{"compound": "triclinic C10H7Br2NO3S", "space_group": "P-1", "experimental value": "volume 13.14 Å³/atom (293 K, diffraction)", "method": "HSE06+D3", "atomic volume [Å³ per atom]": 12.9}
{"compound": "cubic Li6PO5I", "space_group": "F-43m", "system": "ε_biax = +2% in the (001) plane", "method": "MACE-MPA-0 (machine-learned potential)", "atomic volume [Å³ per atom]": 12.4}
{"compound": "rhombohedral Bi2Au3KRb2", "space_group": "R-3m", "method": "MACE-MPA-0 (machine-learned potential)", "atomic volume [Å³ per atom]": 34.9}
{"compound": "orthorhombic ordered SrPtSi0.5Ge2.5", "space_group": "Amm2", "method": "r²SCAN", "atomic volume [Å³ per atom]": 20.2}
{"compound": "orthorhombic LiCN", "space_group": "Pnma", "experimental value": "volume 17.69 Å³/atom (diffraction)", "method": "HSE06", "atomic volume [Å³ per atom]": 17.8}
{"compound": "monoclinic CrW3O12", "space_group": "Cm", "system": "ε_biax = +3% in the (001) plane", "method": "MACE-MPA-0 (machine-learned potential)", "atomic volume [Å³ per atom]": 14.9}
{"compound": "monoclinic Au4Pd3Sc2", "space_group": "C2/m", "method": "r²SCAN", "atomic volume [Å³ per atom]": 16.9}
{"compound": "Mn2Pd3Al", "space_group": "P4mm", "system": "spins alternating (110) planes", "method": "PBEsol", "atomic volume [Å³ per atom]": 14.3}
{"compound": "monoclinic Cu2NiIr", "space_group": "C2/m", "system": "ε_biax = +1% in the (100) plane", "method": "PET-OMat-S (machine-learned potential)", "atomic volume [Å³ per atom]": 12.5}
{"compound": "trigonal CuNi2Co7", "space_group": "P3m1", "system": "external pressure of 8 GPa", "method": "EAM (force field)", "atomic volume [Å³ per atom]": 10.7}
{"compound": "orthorhombic CoVGe", "space_group": "Pnma", "system": "ε_biax = -2.4% in the (001) plane", "method": "r²SCAN", "atomic volume [Å³ per atom]": 12.2}
{"compound": "tetragonal NiAu5P", "space_group": "P4/mmm", "method": "LDA", "atomic volume [Å³ per atom]": 16.2}
{"compound": "monoclinic Hg2Sr3P4", "space_group": "C2/m", "method": "PBEsol", "atomic volume [Å³ per atom]": 24.0}
{"compound": "cubic Ni6Sc2B", "space_group": "Fm-3m", "system": "+0.8% strain applied along the [110] axis", "method": "PBEsol", "atomic volume [Å³ per atom]": 11.6}
{"compound": "orthorhombic Cd2SnCaO4", "space_group": "Aem2", "method": "PBEsol", "atomic volume [Å³ per atom]": 14.0}
{"compound": "monoclinic AlGa2P3", "space_group": "Cm", "method": "PET-OMat-S+D3(BJ) (machine-learned potential)", "atomic volume [Å³ per atom]": 20.2}
{"compound": "tetragonal ordered Mg0.5Cd0.5CoNiIn", "space_group": "P-4m2", "system": "external pressure of 4 GPa", "method": "SevenNet-l3i5 (machine-learned potential)", "atomic volume [Å³ per atom]": 14.6}
{"compound": "cubic CrBaF6", "space_group": "Fm-3m", "experimental value": "CrBaF6 (R-3m): volume 13.83 Å³/atom (diffraction)", "method": "MACE-MPA-0 (machine-learned potential)", "atomic volume [Å³ per atom]": 23.2}
{"compound": "monoclinic C2H6Se6", "space_group": "P21/c", "method": "r2SCAN+D3(BJ)", "atomic volume [Å³ per atom]": 18.6}
{"compound": "Cu2ZnSiS4", "space_group": "Pmn21", "system": "-0.75% uniaxial strain along [001]", "experimental value": "unstrained Cu2ZnSiS4 (Pmn21): volume 18.26 Å³/atom (296 K, diffraction)", "method": "r²SCAN", "atomic volume [Å³ per atom]": 17.8}
{"compound": "orthorhombic ScSe3", "space_group": "Cmcm", "method": "rev-vdW-DF2", "atomic volume [Å³ per atom]": 21.2}
{"compound": "cubic Cl", "space_group": "I-43m", "experimental value": "Cl (Cmce): volume 27.89 Å³/atom (55 K, diffraction)", "method": "rev-vdW-DF2", "remark": "doubtful: two programs disagree under rev-vdW-DF2", "atomic volume [Å³ per atom]": 46.6}
{"compound": "tetragonal Fe3Ta2Zr", "space_group": "P4/mmm", "system": "ε_biax = +1.2% in the (001) plane", "method": "AM05", "atomic volume [Å³ per atom]": 14.4}
{"compound": "RuFeP4", "space_group": "P2/m", "system": "+1% biaxial strain in the (001) plane", "method": "r2SCAN+rVV10", "atomic volume [Å³ per atom]": 13.8}
{"compound": "In2SnN", "space_group": "P63/mmc", "method": "r²SCAN", "atomic volume [Å³ per atom]": 20.1}
{"compound": "monoclinic In3AuPt", "space_group": "P2/m", "method": "MACE-MPA-0 (machine-learned potential)", "atomic volume [Å³ per atom]": 21.9}
{"compound": "orthorhombic Al6Mn", "system": "-0.75% strain applied along the [001] axis", "method": "HSE06", "atomic volume [Å³ per atom]": 14.9}
{"compound": "monoclinic MgSbTe2Br", "space_group": "C2/m", "method": "r²SCAN", "atomic volume [Å³ per atom]": 32.2}
{"compound": "alpha-V2Zn2O7", "experimental value": "V2Zn2O7 (C2/m): volume 12.71 Å³/atom (diffraction)", "method": "r²SCAN", "atomic volume [Å³ per atom]": 13.2}
{"compound": "cubic ZnBaNaSb", "space_group": "F-43m", "method": "PET-OMat-S+D3(BJ) (machine-learned potential)", "atomic volume [Å³ per atom]": 30.4}
{"compound": "orthorhombic Pb3ZnSe2Te2", "space_group": "Cmmm", "method": "GFN1-xTB (tight binding)", "atomic volume [Å³ per atom]": 27.1}
{"compound": "Hg4SSe2Te", "space_group": "R3m", "system": "+0.75% biaxial strain in the (10-10) plane", "method": "Stillinger-Weber (force field)", "atomic volume [Å³ per atom]": 28.8}